Within GGA-PBEsol, orthorhombic UBN [Cmcm, orthorhombic] is found to have a calculated band gap of 0.0 eV.

As measured, bulk LiCl (Fm-3m) has a band gap of 9.4 eV. Within SCAN, hexagonal lithium chloride(11-20) surface [P63/mmc, hexagonal] (10.6 Å film) is found to have a calculated band gap of 6.8 eV.

Within DFT-LDA, hexagonal Ti3Sn(0001) surface (9.4 Å film) is found to have a calculated band gap of 0.0 eV.

tetragonal VPd7(100) surface [I4/mmm, tetragonal] (3.9 Å film) was studied in r²SCAN, where its calculated band gap equals 0.0 eV.

A 2D sheet of monoclinic Al2S2Se [C2/m, monoclinic] (2 layers) was studied in HSE06+D3, where its calculated band gap equals 3.1 eV.

monoclinic Sr2ZnNAs(100) surface [P21/m, monoclinic] (13.0 Å film) was studied in HSE, where its calculated band gap equals 1.0 eV.

Within r²SCAN, hexagonal Mg3NiIn3Ge2 [P-62m, hexagonal] is found to have a calculated band gap of 0.0 eV.

The (10-10) surface of Zr2Ta3Ir [P63/mmc] (4.8 Å film) was studied in HSE, where its calculated band gap equals 0.0 eV.